| formula | space group | case | functional | result | experiment |
|---|---|---|---|---|---|
| MoO₃-II | P2₁/m | two-dimensional structure, 2L | PBE | calculated lowest direct band-gap energy E_dir 2.517 eV | MoO3 (orthorhombic alpha-MoO3, Pnma): smallest direct gap 3.2 eV (nanostructure, diffuse reflectance spectroscopy) |
| SnGeSTe | Cm | (010) slab, 6.3 Å thick film | BLYP | electron affinity χ 3.88 eV | - |